First-principles data

monoclinic CoPtNi6Si8 (Pm) was studied in GFN1-xTB (tight binding) (remark: doubtful: it relaxed to a cell whose proportions differ from the given one's by over 8%), where its V/N equals 14 Å³/atom.
Within DFT (PBEsol), ZrTaMo6 (Amm2) is found to have a V/N of 16 Å³/atom.
Within r2SCAN+SOC, orthorhombic ordered NbGa0.75Al0.25 (Pmm2) is found to have a V/N of 17 Å³/atom.
orthorhombic ScHSSe (Cmc21) (+1% biaxial strain parallel to (010)) was studied in r2SCAN+rVV10, where its V/N equals 22 Å³/atom.
Within HSE12, orthorhombic vanadium digermanide (Pnma) is found to have a V/N of 15 Å³/atom.
Within DFT (PBEsol), orthorhombic Rh3Co13 (Cmm2) (-1% biaxial strain parallel to (010)) is found to have a V/N of 11 Å³/atom.
AgC2N3 (Pnma) (-3% biaxial strain in the (001) plane) was studied in DFT (PBEsol), where its V/N equals 15 Å³/atom. As measured, unstrained AgC2N3 (Pnma) has a volume of 14.53 Å³/atom (diffraction).
Within DFT (PBE), TmFeRhPb4 (Pnma) is found to have a V/N of 24 Å³/atom.
Within DFT (PBEsol), tetragonal Zn5In2S8 (I-4m2) (+0.8% axial strain in the [110] direction) is found to have a V/N of 21 Å³/atom.
A15 Ta3Sn (P = 4 GPa) was studied in DFT (PBEsol), where its V/N equals 18 Å³/atom. Experiment gives Ta3Sn (Pm-3n) at ambient pressure a volume of 18.36 Å³/atom (diffraction).
rhombohedral In3Al4As4P3 (R3m) was studied in SevenNet-0 (machine-learned potential), where its V/N equals 25 Å³/atom.
weberite-type La3NbO7 (Pnma) was studied in HSEsol, where its V/N equals 15 Å³/atom. Experiment gives it a volume of 14.94 Å³/atom (diffraction).
monoclinic V5Se2S2 (C2/m) (+2.4% biaxial strain parallel to (001)) was studied in r2SCAN meta-GGA, where its V/N equals 15 Å³/atom.
tetragonal FePt6Ag (P4/mmm) was studied in SevenNet-l3i5 (machine-learned potential), where its V/N equals 15 Å³/atom.
Within r2SCAN meta-GGA, inverse perovskite Sc3InN is found to have a V/N of 18 Å³/atom. As measured, it has a volume of 17.60 Å³/atom (diffraction).
monoclinic Cd3S2Te (Cm) (P1-type ordering) was studied in r2SCAN meta-GGA, where its V/N equals 28 Å³/atom.
tetragonal Tl2AsBi (I-42d) was studied in r2SCAN meta-GGA, where its V/N equals 36 Å³/atom.
rhombohedral double perovskite Ba2BiTaO6 (-2.4% axial strain in the [11-20] direction) was studied in PET-OMat-S (machine-learned potential) (remark: doubtful: the cells may differ in a second way, such as a distortion that only some of them made, so their differences needn't come from the stated change), where its V/N equals 16 Å³/atom.
Mn2Cr3AlS8 (R-3m) was studied in r2SCAN+rVV10, where its V/N equals 18 Å³/atom.
Within DFT (PBEsol), tetragonal KSrSb (P4/nmm) is found to have a V/N of 43 Å³/atom.
Within DFT (PBEsol), monoclinic CaCuO2 (P21/m) (P = 4 GPa) is found to have a V/N of 12 Å³/atom.
Within r2SCAN meta-GGA, rhombohedral ordered MgAl1.5Ga0.5O4 (R-3m) is found to have a V/N of 10 Å³/atom.
trigonal ordered Ga0.5Al0.5As (P3m1) was studied in GFN1-xTB (tight binding), where its V/N equals 23 Å³/atom.
Within r2SCAN+D3(BJ), rhombohedral BiSb3Te3 (R-3m) is found to have a V/N of 33 Å³/atom.